Calculated properties

We ran r2SCAN meta-GGA on Ca2Ge2F (space group C2/m) and found that its ΔH<sub>f</sub> is -1.68 eV atom⁻¹. We ran r2SCAN+D4 on (NH2S2Cl)2(S2Cl2)(Cl2)2 (space group C2) and found that its calculated E<sub>g</sub> (direct) is 2.54 eV. We ran DFT (PBE) on W<sub>5</sub>FeB<sub>4</sub> (space group P4/m) and found that its bulk modulus B is 322 GPa. When NaAgZr<sub>2</sub>F<sub>11</sub> (space group P-1) is calculated with DFT (PBE), the atomic volume is 16.0 Å³ per atom. Experimentally, it has a volume of 14.99 Å³/atom (diffraction). When Er2ZrS5 (space group Pnma) is calculated with G0W0 from r2SCAN (remark: 4f levels left out), the smallest direct energy gap from single-shot GW with r²SCAN orbitals and eigenvalues is 2.39 eV and the difference between the direct and fundamental band gaps (G0W0 from r2SCAN) is 0.00 eV. When TiVF<sub>6</sub> (space group Fm-3m) is calculated with HSE06 hybrid DFT, the calculated bandgap energy is 1.77 eV. We ran DFT (PBE) on hexagonal titanium diboride and found that its bulk modulus B is 253 GPa. In the lab, it shows a bulk modulus of 237 GPa. We ran r2SCAN meta-GGA on Ba2ZnO2Br2 (space group I4/mmm) and found that its atomic volume is 22.2 Å³ per atom.